According to PET-OMAD-S (machine-learned potential), ordered CuInTe$_{0.5}$S$_{1.5}$ in C2 has an average volume per atom of 23 Å^3/atom.
According to r2SCAN+D3(BJ), RaGa$_{2}$Br$_{6}$ in R3 has a formation energy per atom of -1.6 eV atom⁻¹.
According to LDA (VWN), MAX-phase Mo$_{2}$GaC (+2% biaxial strain in the (0001) plane, other dimensions held) has a theoretical electronic band gap of 0.0 eV. Experimentally, unstrained Mo2GaC (P63/mmc) has a band gap of 0 eV (a metal, no gap).
According to r²SCAN, TaRhPt$_{2}$ in P4/mmm has a stiffness matrix element C13 of 218.4 GPa, a stiffness matrix element C33 of 426.2 GPa, a stiffness matrix element C44 of 165.3 GPa, a polycrystalline Poisson's ratio ν (Hill average) of 0.295, a polycrystalline longitudinal sound velocity of 5.071 km/s and a transverse sound velocity v$_{t}$ of the polycrystalline aggregate of 2.734 km/s.
According to r²SCAN, Sc$_{4}$As$_{3}$Se in Cmmm has an electrical resistivity at 300 K of 17 μΩ·cm.
At the r²SCAN level, In3GaP2Sb2 in C2 (+3% biaxial strain in the (100) plane, other dimensions held) shows a lowest ω$_{opt}$(Γ) (< 0 if imaginary) of 58.06 cm-1.
At the PBEsol level, Zr$_{4}$PdAg in P4/mmm shows a N(E) within ~0.2 eV of E$_{F}$ of 0.507 states/eV per atom, a shear modulus (VRH average) of 47.81 GPa, a modulus of elasticity (Hill average) of 127.0 GPa, a stiffness matrix element C11 of 192.7 GPa, a stiffness matrix element C12 of 74.80 GPa and a stiffness matrix element C13 of 109.1 GPa.
At the PBEsol0 level, AlGeP in P3m1 shows a theoretical electronic band gap of 1.9 eV.
According to MACE-MPA-0 (machine-learned potential), HfTaNbRu$_{3}$ in P4mm has a formation energy per atom of -0.4 eV atom⁻¹.
According to PBEsol, In$_{6}$P$_{3}$SbAs$_{2}$ in Cm has a lowest ω$_{opt}$(Γ) (< 0 if imaginary) of 32.40 cm-1.
According to GAM, LiSrAs in P4/nmm (remark: without LO-TO splitting) has a highest optical phonon frequency at Γ of 379 cm-1.
At the LAK level, RbBaBi in P6$_{3}$/mmc shows a formation energy per atom of -0.8 eV atom⁻¹.